With HSE06@PBE, we obtain for ordered Ge0.5Si0.5O2 in C2, #5 (-3.6% equibiaxial strain in (001), other strain components zero) a calculated VBM–CBM gap of 6.12 eV.
Calculations on LuAl3C3 in P6_3/mmc, #194 with HSE06 yield a calculated VBM–CBM gap of 0.72 eV.
With TASK, we obtain for GeBi2SeTe3 in Imm2 (remark: doubtful: the gap is so narrow that the bands may be crossed or inverted) a calculated VBM–CBM gap of 0.09 eV.
In the lab, Cd0.8Hg0.2Te (alloy, F-43m) shows a band gap of 1.05 eV (300 K, optical transmission). With PBE, we obtain for ordered Cd0.8Hg0.2Te in Imm2, #44 a calculated VBM–CBM gap of 0.25 eV.
Calculations on AlInGa2Sb4 in P-4m2 with AM05 (remark: doubtful: the gap is so narrow that the bands may be crossed or inverted) yield a calculated VBM–CBM gap of 0.12 eV.
Calculations on AlBN2 in P3m1, #156 (under 8 GPa) with mBJ yield a calculated VBM–CBM gap of 5.71 eV.
With PBEsol, we obtain for MnCoGeSi in P21 a calculated VBM–CBM gap of 0.00 eV.
Calculations on a freestanding sheet of ordered MoS1.5Se0.5 (biaxial in-plane strain ε = +1%) with HSE06@PBE yield a calculated VBM–CBM gap of 2.15 eV.